Formula & Space group & System & experiment & Theory & Remark & Computed E$_{gap}$ [eV] \\
\hline
HfZrO4 & P-4m2 & - & - & DFT (PBE) & - & 4.29 \\
ordered Sc$_{0.5}$Ga$_{0.5}$N & #166 & on the lattice of ScAlN2 & - & HSEsol+SOC & - & 2.54 \\
TlGaSSe & - & sheet & - & DFT (PBEsol) & - & 1.43 \\
As3 Bi2 Ga3 In2 & #160 & on the lattice of In2Ga3As3Sb2 & - & PBE+D3(BJ) & - & 0.00 \\
In1 N6 Sc5 & #12 & - & - & r2SCAN0 & - & 2.81 \\
h-scandium nitride & - & started as wurtzite & ScN (rock salt, Fm-3m): band gap = 1.2 eV (ARPES) & DFT-LDA & - & 0.29 \\
Pb4S3Se & R-3m & -0.8% uniaxial strain along [0001] & - & PBE0 & - & 1.41 \\
Mg1 O4 Sn1 Zn1 & #74 & +2.4% biaxial strain in the (001) plane & - & HSE06@PBE & - & 2.67 \\
B2 Ba2 Hg1 O6 & #166 & - & - & BLYP & - & 1.54 \\
La1 Na1 O12 Sr2 Ti4 & #111 & +1.6% biaxial strain in the (001) plane, other dimensions held & - & HSE03 & - & 2.97 \\
yttrium niobate & #65 & at 4.5 GPa & YNbO4 (C2/c) at ambient pressure: band gap = 4.1 eV (powder, absorption edge and luminescence excitation) & GW (G₀W₀@PBE) & - & 3.66 \\
Fe1 Hf1 O6 Sr2 & #225 & - & - & DFT (PBEsol) & - & 0.00 \\
ordered PbTe$_{0.5}$Se$_{2.5}$ & #15 & - & - & HSE06@PBE & - & 0.55 \\
beta-silicon nitride & - & -0.75% uniaxial strain along [0001] & unstrained Si3N4 (amorphous): band gap = 5.0 eV (stoichiometric) & HSE06@PBE & - & 5.96 \\
Li2SnN2 & P-3m1 & - & - & GW (G₀W₀@LDA) & doubtful: the step to a band edge, which was taken from another method's bands, may not hold here & 3.16 \\
monoclinic tungsten trioxide & #14 & +0.8% biaxial strain in the (001) plane & unstrained WO3 (P21/c): band gap = 2.7 eV & DFT (PBE) & - & 1.28 \\